Calculated properties

crystal, symmetry, system, method, remark, volume [Å³ per atom], observed
Sn3As4, P63/m, -, DFT (PBEsol), -, 33, -
WS, P-6m2, -, DFT (LDA), -, 14, -
rocksalt RbBr, Fm-3m, +3% isotropic strain within the (110) plane, DFT (PBEsol), -, 41, unstrained RbBr (Fm-3m): volume = 40.65 Å³/atom (diffraction)
Pt2Al3, P-3m1, at 10 GPa, MACE-MPA-0 (machine-learned potential), -, 15, -
CuIn, P3m1, -, PET-MAD-S 1.6 (machine-learned potential), doubtful: it relaxed to a cell whose proportions differ from the given one's by over 8%, 18, -
SmNi9In2, P4/mbm, -, DFT (PBE), -, 14, -
ScAlTa2O8, Imm2, -, DFT (PBE), -, 11, -
SnGe3, P63mc, -3% uniaxial strain along [0001], PET-OMat-S (machine-learned potential), -, 27, -